Calculated properties

With r2SCAN meta-GGA, we obtain for Zr2TcRhSb2 (P-4m2) a V/N of 21.3 Å³ per atom.

With r2SCAN meta-GGA, we obtain for cubic AlAu4 (P213, No. 198) a V/N of 17.0 Å³ per atom. Measurements on it find a volume of 16.59 Å³/atom (diffraction).